Calculated properties

* Ni3Rh4Ge in I4/mmm: PET-OMat-S (machine-learned potential) mean atomic volume 13 Å3/atom
* Mg3PdAl3Sn2 in P-62m: vdW-DF3-opt2 mean atomic volume 20 Å3/atom
* PdVTe4 in Cm: r²SCAN+D3(BJ) mean atomic volume 25 Å3/atom
* InAg2BS4 in I-4: SevenNet-l3i5 (machine-learned potential) mean atomic volume 21 Å3/atom
* Lu5ScIrO12 in P1: HSE06 mean atomic volume 13 Å3/atom
* Cr4Al5 in I4/mmm: PET-OMat-S (machine-learned potential) mean atomic volume 14 Å3/atom
* Hf2NiCu3Ga2 in P3m1: PBEsol mean atomic volume 14 Å3/atom
* CsRbPdH4 in I-4m2: SCAN mean atomic volume 23 Å3/atom
* Mo5Nb2Ti in I4/mmm: PET-OMAD-S (machine-learned potential) mean atomic volume 16 Å3/atom
* Cu6Y6Te2Se in P-62m: PBEsol mean atomic volume 22 Å3/atom
* Bi2S2Te in C2/m: r²SCAN+D3(BJ) mean atomic volume 29 Å3/atom
* NbTa2TiC4 in P4/mmm: PET-OMat-S (machine-learned potential) mean atomic volume 11 Å3/atom
* CaLa4Au5 in P4/mmm: PBEsol mean atomic volume 25 Å3/atom
* tetragonal CsO2 in I4/mmm: PBEsol mean atomic volume 22 Å3/atom [measured: volume = 24.55 Å³/atom (diffraction)]
* In5Rh6Mn in Cmmm: r2SCAN mean atomic volume 16 Å3/atom
* CuAg in P21/m: EAM (force field) mean atomic volume 15 Å3/atom
* Ni2Rh4Ti2B in I4/mmm: r²SCAN+rVV10 mean atomic volume 12 Å3/atom
* Cu10PtAg in I4/mmm: r2SCAN mean atomic volume 12 Å3/atom
* PtLi2H6 in Fm-3m: r2SCAN mean atomic volume 8 Å3/atom
* Au2Co3Ta2 in R-3m: PBEsol mean atomic volume 15 Å3/atom
* MgCs2I4 in I4/mmm: WC mean atomic volume 45 Å3/atom
* InPt2Y in P21/m: PBEsol mean atomic volume 20 Å3/atom
* Sr2Y2O5 in C2/m: MACE-MPA-0 (machine-learned potential) mean atomic volume 16 Å3/atom
* Pd2Ni2SnGe in P-1: r2SCAN mean atomic volume 15 Å3/atom
* Cs4RbCuSb2 in R-3m: PBEsol mean atomic volume 42 Å3/atom
* CdHgS2 in Fdd2: PET-OMat-S (machine-learned potential) mean atomic volume 27 Å3/atom
* CrHf2Si2 in P4/mbm: LDA mean atomic volume 15 Å3/atom
* Ag3RbTe2 in C2/m: MACE-MPA-0 (machine-learned potential) mean atomic volume 38 Å3/atom
* K2Sb2STeSe2 in P1: PET-OMat-S (machine-learned potential) mean atomic volume 36 Å3/atom
* BiAs3Se6 in P21/m: PET-OMAD-S (machine-learned potential) mean atomic volume 25 Å3/atom
* SnGeO3 in R-3: r²SCAN+rVV10 mean atomic volume 15 Å3/atom
* WNb2S4Se2 in Cm: BEEF-vdW mean atomic volume 21 Å3/atom